First-principles data

| Formula | Space group | Case | Functional | Remark | Result | experiment |
|---|---|---|---|---|---|---|
| Ta6Mo | C2/m | (001) surface, 14.5 Å film | EAM (force field) | - | surface energy σ 2.4 J/m2 | - |
| cesium strontium chloride | Cmcm | - | DFT-PBE | - | bulk modulus B 17 GPa | - |
| TiTaGe2 | Amm2 | - | PET-OMat-S (machine-learned potential) | doubtful | formation energy per atom -0.3 eV per atom | - |
| VWS3Se | P3m1 | point defect Cr_{V}, 1 in 4 | PBE+D3(BJ) | - | density of electronic states g(E) within roughly 0.4 eV on either side of the Fermi level 0.299 states/eV per atom; electron spin polarization in an energy window around E_F -30.04 %; cell spin magnetic moment 2.154 μ_B; largest local spin magnetic moment μ_spin 0.957 μ_B | - |
| B2 ZnLa | - | - | revPBE | - | density of electronic states g(E) within roughly 0.4 eV on either side of the Fermi level 0.926 states/eV per atom | - |
| CrFeNi4S8 | F-43m | - | AM05 | doubtful: it includes the strain energy of another functional's geometry | enthalpy of mixing ΔH_mix from the Fd-3m end members FeNi2S4 and CrNi2S4 7.250 meV per atom | - |
| Ru3Ir | Imm2 | - | DFT-PBE | - | density of electronic states g(E) within roughly 0.4 eV on either side of the Fermi level 0.811 states/eV per atom | - |
| Zn3SSeTe | Cm | - | Stillinger-Weber (force field) | - | lowest ω_opt(Γ) (< 0 if imaginary) 91.41 cm-1 | - |
| MoWSe2Te2 | P3m1 | neutral point defect Se_{W} (next to 6 Se), 48-atom cell | DFT (r2SCAN) | - | theoretical energy gap between occupied and unoccupied states 0.141 eV | - |
| β-gallium mononitride | - | (110) surface, 11.2 Å film | HSE06@PBE | doubtful: the step to a band edge, which was taken from another method's bands, may not hold here | E_vac − E_VBM 6.6 eV | GaN (P63mc): ionisation energy 7.5 eV (p-type; sum of electron affinity and band gap) |
| SnPbO2 | P4/nmm | nanosheet, 2 layers | PBE+D3(BJ) | - | E_vac − E_VBM 3.4 eV | - |
| SnSb2Te4 | R-3m | nanosheet, 1 layer | hybrid DFT (HSE06) | - | conduction band minimum below the vacuum level 4.2 eV | - |
| rocksalt cadmium(II) selenide | - | - | DFT (r2SCAN) | - | volume per atom 23 Å³ per atom | CdSe (P63mc): volume 28.05 Å³/atom (diffraction) |
| trigonal GST225 | - | point defect Hf_{Sb}, 1 in 8 | r2SCAN+rVV10 | - | substitution energy E_sub -1.6 eV | - |
| ordered Ga0.2Al0.8P | Cm | point defect Si_{P} (site 3 of 5), 1 in 15 | DFT-PBEsol | - | substitution energy E_sub 2.4 eV | - |
| yttrium orthoniobate | P2/c | - | DFT-PBE | doubtful: it includes the strain energy of another functional's geometry | formation energy per atom -3.2 eV per atom | - |
| ordered Hf0.5Ti0.5Si | Pmn2_1 | (100) surface, 5.5 Å film | DFT (r2SCAN) | - | density of electronic states g(E) within roughly 0.2 eV on either side of the Fermi level 0.446 states/eV per atom | - |
| SnTiSe4 | Imma | (110) surface, 10.4 Å film | DFT-PBE | doubtful: it includes the strain energy of another functional's geometry | surface energy σ 0.1 J/m2 | - |
| ordered W0.5Mo0.5O3 | Pm | - | HSE06@PBE | - | theoretical smallest direct gap 3.903 eV | - |
| cobalt monophosphide | Pnma | (100) surface, 10.0 Å film | DFT-PBEsol | - | density of electronic states g(E) within roughly 0.2 eV on either side of the Fermi level 0.552 states/eV per atom | - |
| Ag2Th | P6/mmm | - | DFT-PBEsol | - | theoretical E_g 0.0 eV | - |
| ordered Sn0.125Si0.875 | P-43m | - | PET-OMat-S (machine-learned potential) | - | max. Γ phonon freq. (computed cell) 474.1 cm-1; ΔE_mix vs. Fd-3m Si and Fd-3m Sn 78.12 meV per atom | - |
| Nb2PdS3Se3 | - | nanosheet | DFT (r2SCAN) | doubtful | E_vac − E_F 5.5 eV | - |
| SnS2 | Fd-3m | - | DFT (r2SCAN) | - | theoretical smallest direct gap 1.614 eV | SnS2 (CdI2 type (C6), P-3m1): smallest direct gap 2.88 eV (direct transition, optical absorption) |
| ordered Hf0.5Ti0.5N | P4/nmm | (100) surface, 7.8 Å film | DFT-PBE | - | average nearest-neighbor distance ⟨d_NN⟩ 2.092 Å; extent of the slab's atomic coordinates along the surface normal 6.219 Å; separation of the closest pair of atoms 2.016 Å | - |
| B2 MnNi | Pm-3m | (110) surface, 8.1 Å film | vdW-DF2 | doubtful: it includes the strain energy of another functional's geometry | surface energy σ 1.5 J/m2 | - |
| GaTi2As3 | P-6m2 | neutral point defect V_{Ga}, 24-atom cell, from the pure elements | MACE-MPA-0 (machine-learned potential) | doubtful: it relaxed to a cell whose proportions differ from the given one's by over 8% | defect formation enthalpy ΔH_f 0.3 eV | - |
| lanthanum metal | - | (10-10) surface slab, about 10 Å thick, with Y for the outermost La | DFT (LDA) | - | density of electronic states g(E) within roughly 0.2 eV on either side of the Fermi level 2.038 states/eV per atom | - |
| ZnCo2Fe | P4/mmm | - | PET-OMat-S (machine-learned potential) | - | elastic constant C44 116.4 GPa; Poisson's ratio (Voigt–Reuss–Hill average) 0.302; polycrystalline P-wave velocity 5.593 km/s; shear sound speed (polycrystalline) 2.977 km/s; elastic Debye temperature θ_D 436.9 K | - |
| CuNaCl2 | P3m1 | - | PBE+U | - | volume per atom 25 Å³ per atom | - |
| NiPdSi2 | Pmc2_1 | - | AM05 | - | theoretical E_g 0.0 eV | - |
| VTaIn2O8 | Amm2 | - | DFT-PBEsol | - | mean Ta–neighbor distance (4 nearest neighbors) 1.844 Å | - |